[HSE] Zr₃Pd₄BiAs₃ (I222, #23): theoretical E_g = 0.82 eV
[r²SCAN] InCu₃ (P6̄m2, #187): formation energy = 0.24 eV atom⁻¹
[r2SCAN+SOC] Sc3MgAg2 (P4/mmm): volume = 21.0 Å³/atom
[GGA-PBEsol] MgSc₂GeO₆ (R3, #146): bulk modulus B_0 = 167 GPa
[MS-PBEl] TiRhAs (P-62m): formation energy = -0.93 eV atom⁻¹
[LDA] 1T-titanium diselenide (P3̄m1, #164), +1.2% axial strain in the [112̄0] direction: volume = 19.9 Å³/atom; vs observed: unstrained TiSe2 (P-3m1): volume 21.80 Å³/atom (diffraction)
[rVV10] ReSSe (P3m1) (remark: doubtful: two programs disagree under rVV10): volume = 19.5 Å³/atom
[GW (G0W0@r2SCAN)] Sr3Sc2O6 (I4/mmm), on the lattice of Sr3Al2O6: theoretical E_g = 4.01 eV
[TM] Mg₃Zr₂ (R3̄m, #166): D(E) averaged from about 0.2 eV below to about 0.2 eV above E_F = 0.742 states/eV per atom
[vdW-DF-cx] WSeTe (C2/m, #12), -3% isotropic strain within the (100) plane: volume = 22.8 Å³/atom
[HSE] Ti₃Si₄ (I4/mmm, #139): D(E) averaged from about 0.2 eV below to about 0.2 eV above E_F = 0.535 states/eV per atom
[HSE] lead sesquioxide (P2₁/c, #14), +3% [100] uniaxial strain, lateral dimensions fixed: theoretical minimum direct band gap = 2.130 eV